| crystal | space group | case | method | result | experiment |
|---|---|---|---|---|---|
| Cu$_5$PO$_4$Te | P4/nmm, #129 | - | DFT-HSE06 | calculated electronic band gap 1.99 eV | - |
| Zn$_6$IrEuBa | P3m1, #156 | - | DFT-PBEsol | ΔH$_f$ -0.20 eV/atom | - |
| CoTlAgCl$_4$ | I$\bar{4}$, #82 | spins up-up-down | DFT-PBEsol | total magnetic moment per atom 0.14 μ_B/atom | - |
| Sn$_3$Mg$_4$GeAs$_8$ | P1, #1 | +2% uniaxial strain along [001] | PET-OMat-S (machine-learned potential) | E$_{strained}$ − E$_{unstrained}$ 1.800 meV atom⁻¹; uniaxial tensile stress (negative in compression) 1.040 GPa | - |
| GaAlCu$_6$Sr$_4$ | Fmm2, #42 | on the lattice of Sr4Au6AlGa | DFT (LDA) | density of electronic states g(E) within roughly 0.4 eV on either side of the Fermi level 0.582 states/eV per atom | - |
| C$_{20}$H$_{28}$Br$_2$O$_4$ | P2$_1$/c, #14 | at 4 GPa | optB88-vdW | mean atomic volume 8.0 A^3/atom | C20H28Br2O4 (P21/c) at ambient pressure: volume 9.72 Å³/atom (100 K, diffraction) |
| Al$_4$OsLa | Pmma, #51 | - | vdW-DF | density of electronic states g(E) within roughly 0.4 eV on either side of the Fermi level 0.416 states/eV per atom | - |
| Lu2O2Cl5 | Cmmm | - | MACE-MPA-0 (machine-learned potential) | ΔH$_f$ -1.80 eV/atom | - |
| Rb$_2$Cd$_2$SbBi | P4mm, #99 | on the lattice of Rb2Cd2AsBi | DFT-r2SCAN | mean distance to the closest neighbouring atom 3.184 Å; mean distance d$_{avg}$ of the 4 nearest atoms from the Sb site 2.958 Å | - |
| SnPt$_2$U | P6$_3$/mmc, #194 | +2.4% biaxial strain in the (0001) plane, other dimensions held | DFT-r2SCAN | density of electronic states g(E) within roughly 0.2 eV on either side of the Fermi level 1.180 states/eV per atom; spin polarisation near the Fermi level 36.48 %; largest local magnetic moment (spin contribution) 2.034 Bohr magnetons | - |
| TeAsBr | C2/m | - | B1WC | calculated smallest valence-to-conduction band gap at the same k-point 1.518 eV | - |
| C$_{10}$H$_{10}$Au$_2$Cl$_2$N$_2$S$_2$ | P$\bar{1}$, #2 | - | rVV10 | calculated electronic band gap 1.86 eV | - |
| Ni$_3$Co | I4/mmm, #139 | - | DFT (LDA) | ΔH$_f$ 0.00 eV/atom | - |
| Pb$_2$Ge$_3$ | R3m, #160 | on the lattice of Sn2Ge3 | DFT-PBEsol | density of electronic states g(E) within roughly 0.2 eV on either side of the Fermi level 0.143 states/eV per atom | - |
| Al$_3$NiCo$_2$ | P3m1, #156 | - | DFT-PBEsol | total magnetic moment per atom 0.53 μ_B/atom | - |
| Pt2CuAgGa4 | Pm | - | DFT-PBEsol | lowest zone-center optical phonon frequency (negative if imaginary) 64.01 1/cm | - |